Benchmark for cubic SrF2 (Fm-3m)

Cohesive energy: measured: 367.1 kcal/mol, or 5.306 eV per atom; 1534 kJ/mol, or 5.3 eV per atom (atomization energy of the solid, per formula unit); 5.29 eV per atom (fluorite) | calculated: the RPA on formation and cohesion (on r2SCAN's orbitals) 5.19 eV/atom; AFQMC, on the r2SCAN structure 5.37 eV/atom; AFQMC on cohesion (with the RPA's size correction) 5.37 eV/atom; DFT (PBE) 5.24 eV/atom; DFT (r2SCAN) 5.42 eV/atom; diffusion Monte Carlo, on the r2SCAN structure 5.42 eV/atom; AFQMC 5.374 eV/atom; diffusion Monte Carlo on cohesion (with LDA's fixed nodes) 5.41 eV/atom; RPA, on the r2SCAN structure 5.19 eV/atom; r2SCAN+rVV10 5.52 eV/atom
C11: measured: 123.5 GPa (fluorite, single crystal, 300 K, ultrasonic); 124 GPa | calculated: optB88-vdW 122 GPa; MACE-MPA-0 (machine-learned potential) 118.7 GPa; hybrid DFT (HSE06) 124 GPa; HSEsol 132 GPa; DFT (PBEsol) 125.5 GPa; PET-OMAD-S (machine-learned potential) 127.7 GPa; rev-vdW-DF2 122 GPa; PBE0 124 GPa; DFT-LDA 139.8 GPa; MS2 129 GPa; PBE+D3 119 GPa; DFT (PBE) 116 GPa; PBEsol+D3(BJ) 141.5 GPa; DFT (r2SCAN) 128 GPa
Density: measured: 4.24 g/cm³ (fluorite) | calculated: DFT (PBE) 4.15 g/cm³; r2SCAN0 4.35 g/cm³; r2SCAN+U+rVV10 4.36 g/cm³; hybrid DFT (HSE06) 4.25 g/cm³; r2SCAN+rVV10 4.36 g/cm³; DFT (PBEsol) 4.355 g/cm³; DFT (r2SCAN) 4.3 g/cm³; r2SCAN+U 4.3 g/cm³
Highest zone-center phonon (calculated without LO-TO splitting): measured: 383 cm⁻¹ (fluorite, 300 K) | calculated: DFT (PBE) 272 cm⁻¹; r2SCAN+D3 293 cm⁻¹; DFT (r2SCAN) 288.2 cm⁻¹; PBE+D3(BJ)+SOC 294.9 cm⁻¹; hybrid DFT (HSE06) 280 cm⁻¹; PBE0 281 cm⁻¹; vdW-DF3-opt2 288 cm⁻¹; optB88-vdW 286 cm⁻¹; LAK 297 cm⁻¹; r2SCANh 290 cm⁻¹; DFT-LDA 301.2 cm⁻¹; DFT (PBEsol) 284 cm⁻¹; PET-OMat-S (machine-learned potential) 270.7 cm⁻¹; optB86b-vdW 286 cm⁻¹
Formation energy: measured: -1217 kJ/mol, or -4.205 eV/atom (formation enthalpy, 298 K, experimental value from the JANAF tables); -1216.3 kJ/mol, or -4.202 eV/atom (formation enthalpy, 298 K) | calculated: DFT (r2SCAN) -4.24 eV/atom; DFT-LDA -4.199 eV/atom; RPA@r2SCAN -4.195 eV/atom; PBE0 -4.101 eV/atom; revPBE -3.807 eV/atom; r2SCAN-L -4.071 eV/atom; DFT (PBE) -3.931 eV/atom; rev-vdW-DF2 -4.088 eV/atom; DFT (PBEsol) -3.964 eV/atom; vdW-DF3-opt2 -4.119 eV/atom; MACE-MPA-0 (a learned potential that was trained on PBE), at its own relaxed structure and not DFT's -3.925 eV/atom; LAK -4.327 eV/atom; PBEsol+D3(BJ) -4.22 eV/atom; hybrid DFT (HSE06) -4.081 eV/atom
Longitudinal speed of sound: measured: 5.435 km/s (fluorite); 5.249 km/s (fluorite, 298 K, Hill average of single-crystal constants, ultrasonic pulse); 5.208 km/s (fluorite, 300 K, Hill average of single-crystal constants, ultrasonic pulse) | calculated: LAK 5.54 km/s; optB88-vdW 5.22 km/s; revPBE 4.89 km/s; revTPSS 5.2 km/s; DFT-LDA 5.44 km/s; SCAN 5.5 km/s; DFT (PBE) 5.08 km/s; PBE+D3 5.13 km/s; DFT (r2SCAN) 5.32 km/s; rVV10 5.27 km/s; DFT (PBEsol) 5.244 km/s; OFR2 5.45 km/s; revPBE+D3 4.99 km/s; vdW-DF2 5.17 km/s
Grüneisen parameter at 300 K: measured: 1.604 (fluorite, 300 K); 1.62 (CaF2 structure, thermodynamic) | calculated: DFT (r2SCAN) 1.601; DFT (PBEsol) 1.683; DFT-LDA 1.596; PET-OMAD-S (machine-learned potential) 1.76